Compound; Symmetry; Theory; Cell volume per atom [Å³ per atom]; expt.
LuGa2Al2; I4/mmm; CHGNet 0.3.0 (machine-learned potential); 18.8; -
monoclinic Hg4SSeTe2; C2/m; PBEsol; 24.4; -
tetragonal uranium silicide (U3Si); I4/mcm; MS-PBEl; 18.2; volume 19.77 Å³/atom (diffraction)
tetragonal La2Ir3CuIn4 intermetallic; P-4m2; r²SCAN; 22.0; -